## Cu3VSeS3 in R3m, +0.75% biaxial strain in the (0001) plane
SevenNet-l3i5 (machine-learned potential) results
volume: 20.6 Å³ per atom

## D022 TiAl3 in I4/mmm, +3% biaxial strain in the (001) plane
EAM (force field) results
remark: doubtful: it relaxed to a cell whose proportions differ from the given one's by over 8%
energy relative to the unstrained cell: 12.05 meV/atom
mean in-plane stress, positive in tension: 3.502 GPa

## wurtzite InP in P63mc, -1% biaxial strain in the (11-20) plane
mBJ results
hole mass (harmonic mean over directions): 0.309 m_e
experimental value: InP (P63mc): hole mass 0.25 m_e (nanostructure, in the basal plane, magneto-photoluminescence up to 29 T)

## PdIrRu₂Si₈ in R3m, rhombohedral, at p = 6 GPa
DFT (PBEsol) results
volume: 14.6 Å³ per atom

## TaHfN₂ in P3̄m1, trigonal
DFT (PBE) results
remark: doubtful: it includes the strain energy of another functional's geometry
formation energy: -1.05 eV per atom

## TaWMo2P4 in Amm2
r2SCAN meta-GGA results
density of states within about 0.2 eV of the Fermi level: 0.444 states/eV per atom

## ordered PbZr₀.₅Ti₀.₅O₃ in Pmm2, orthorhombic
DFT (PBEsol) results
volume: 13.6 Å³ per atom

## ordered Si₀.₅Ge₀.₅ in Cm, monoclinic, +0.8% uniaxial deformation along [010]
Tersoff (force field) results
energy relative to the unstrained cell: 0.609 meV/atom
uniaxial stress, positive in tension: 1.146 GPa

## Ni2P in P-62m, -2.4% uniaxial strain along [0001]
MACE-MPA-0 (machine-learned potential) results
volume: 11.0 Å³ per atom
experimental value: unstrained Ni2P (P-62m): volume 11.17 Å³/atom (diffraction)

## CoCdTe₂ in Cm, monoclinic, lattice parameters set to CdMnTe₂ values
DFT (PBEsol) results
magnetic moment: 0.00 μB per atom

## TlNaSb₂Se₄ in C2/m, monoclinic
DFT (PBEsol) results
shortest distance from Na to its first shell of neighbours: 3.018 Å
longest distance from Na to its first shell of neighbours: 3.044 Å

## CdZn3Te4 in P3m1, +1.5% uniaxial strain along [0001]
DFT (PBE) results
mean transverse strain: -0.344 %

## TiFe₂O₄ in Fd3̄m, cubic
r2SCAN meta-GGA results
remark: doubtful: it includes the strain energy of another functional's geometry
formation energy: -2.19 eV per atom
experimental value: formation enthalpy -1515 kJ/mol (298 K)

## Al₂O₃ in R3̄, rhombohedral
DFT (PBEsol) results
theoretical band gap: 5.81 eV
experimental value: Al2O3 (phase not stated): band gap 8.7 eV (approximate value)

## ordered Cd₀.₅Hg₀.₅S₀.₅Te₀.₅ in P4/mmm, tetragonal
r2SCAN meta-GGA results
formation energy: -0.26 eV per atom

## IrRu₄ in Cm, monoclinic, +3% uniaxial deformation along [010]
DFT (PBEsol) results
longest distance from Ir to its first shell of neighbours: 2.781 Å
mean transverse strain: -0.688 %